Computed values

* Ag2GeTe2S [Cmc2_1, no. 36], pressure: 3 GPa: GGA-PBEsol (remark: without LO-TO splitting) highest Γ-point phonon frequency 333 cm-1
* orthorhombic tin monosulfide [Pnma, no. 62], biaxially strained by -1.5% in the (001) plane: GGA-PBEsol (remark: without LO-TO splitting) highest Γ-point phonon frequency 279 cm-1
* Sc5InAlN7 [R3m]: r2SCAN meta-GGA (remark: without LO-TO splitting) highest Γ-point phonon frequency 701 cm-1
* 2H-tungsten disulfide [P6_3/mmc, no. 194], pressure: 4 GPa: r²SCAN+D3(BJ) (remark: without LO-TO splitting) highest Γ-point phonon frequency 456 cm-1; vs lab value: WS2 (P63/mmc): highest zone-centre phonon 438 cm⁻¹ (at 300 K, by infrared reflectance, on a pressed pellet)
* Al4Rh2Ir [Cmmm, no. 65]: GGA-PBEsol (remark: without LO-TO splitting) highest Γ-point phonon frequency 377 cm-1
* InRu2Zr [Fm-3m, no. 225]: PET-OMat-S (machine-learned potential) (remark: without LO-TO splitting) highest Γ-point phonon frequency 182 cm-1
* Na4KI5 [Immm]: PET-OMat-S (machine-learned potential) (remark: without LO-TO splitting) highest Γ-point phonon frequency 145 cm-1
* Mg3Cu2Rh [P4/mmm, no. 123]: r2SCAN meta-GGA (remark: without LO-TO splitting) highest Γ-point phonon frequency 320 cm-1
* Y2VAsO8 [I-4m2]: r2SCAN meta-GGA (remark: without LO-TO splitting) highest Γ-point phonon frequency 912 cm-1
* Zn3BaO4 [Cmmm, no. 65]: r2SCAN meta-GGA (remark: without LO-TO splitting) highest Γ-point phonon frequency 601 cm-1
* Cd2MgS2Se [Imm2, no. 44]: r2SCAN meta-GGA (remark: without LO-TO splitting) highest Γ-point phonon frequency 333 cm-1
* NiPt2Sc [P4/mmm, no. 123]: optPBE-vdW (remark: without LO-TO splitting) highest Γ-point phonon frequency 246 cm-1